[optB88-vdW] InS (space group C2/m, no. 12): volume = 27 Å³ per atom [experiment: InS (Pnnm): volume 23.29 Å³/atom (diffraction)]
[r²SCAN] Cd2ZrO4 (space group Imma, no. 74): density = 6.311 g/cm³, mean distance to the nearest neighbour = 2.140 Å, lattice constant a = 6.413 Å, lattice constant b = 6.533 Å, lattice constant c = 9.547 Å, mean distance from the Cd site to its first shell of neighbours = 2.273 Å
[PET-OMAD-S (machine-learned potential)] TiRhAl2 (space group P-6m2, no. 187), fixed TiAgAl2 cell (remark: without LO-TO splitting): highest zone-center phonon frequency = 287 cm⁻¹
[BEEF-vdW] Ag4Zn2InGa (space group Cmmm, no. 65): volume = 19 Å³ per atom